Formula; Space group; experiment; Theory; Result
rhombohedral thallium zinc tantalum oxide (TlZn2TaO6); #146; -; r2SCAN+rVV10; average volume per atom 11.6 Å³ per atom
lithium-doped Cu2O with a dopant concentration of 10^19.3 cm⁻³, grown at 700 °C and anion share 1; -; -; VASP (PBEsol); acceptor ionization energy EA 0.145 eV
cubic perovskite CsMgCl3; -; CsMgCl3 (P63/mmc): band gap = 8.5 eV; HSE; calculated bandgap 5.61 eV
orthorhombic potassium gold oxide (KAuO2); #47; -; HSE; calculated Eg (direct) 3.41 eV